Computed values

Within PBEsol, CdAlGaSe4 [I-4] is found to have a volume of 25 Å3/atom.
Within LDA, the yttrium gallium selenide YGaSe3 [P3m1, trigonal] is found to have a volume of 25 Å3/atom.
Within PBEsol, Cs2PbSnBrCl5 [P4/mmm, tetragonal] is found to have a volume of 35 Å3/atom.
ordered NaTa0.5Nb0.5O3 [R3, rhombohedral] was studied in SevenNet-0 (machine-learned potential), where its volume equals 12 Å3/atom.
Within PBE+D3, ordered Cs0.5K0.5F [P4/mmm, tetragonal] is found to have a volume of 24 Å3/atom.
Within rev-vdW-DF2, arsenolamprite (arsenic) is found to have a volume of 23 Å3/atom. Experimentally, it has a volume of 22.43 Å³/atom (diffraction).
the ruthenium platinum nickel silicide RuPtNi2Si4 [Pm, monoclinic] was studied in r2SCAN, where its volume equals 13 Å3/atom.
NaCl-type magnesium selenide was studied in r2SCAN, where its volume equals 20 Å3/atom.
cotunnite-type calcium hydride [Pnma, orthorhombic] was studied in PBEsol, where its volume equals 11 Å3/atom. Experiment gives it a volume of 11.98 Å³/atom (diffraction).
Within PBE, WMo2 intermetallic [Fmmm, orthorhombic] is found to have a volume of 16 Å3/atom.
ordered TiSi0.5Ge1.5 [C2, monoclinic] was studied in PET-OMat-S (machine-learned potential), where its volume equals 16 Å3/atom.
NaKCl2 [Cmcm] was studied in r2SCAN, where its volume equals 28 Å3/atom.
Within MACE-MPA-0+D3(BJ) (machine-learned potential), BiAsSeTe2 [R3m, rhombohedral] is found to have a volume of 29 Å3/atom.
Within PBEsol, zircon-type ScPO4 [I41/amd] is found to have a volume of 10 Å3/atom. Experiment gives it a volume of 10.43 Å³/atom (diffraction).
Within PET-OMAD-S (machine-learned potential), ordered MgAl1.5In0.5S4 [R-3m, rhombohedral] is found to have a volume of 20 Å3/atom.
Within PBE, ordered LiTa0.5Nb0.5O3 [R3, rhombohedral] is found to have a volume of 11 Å3/atom.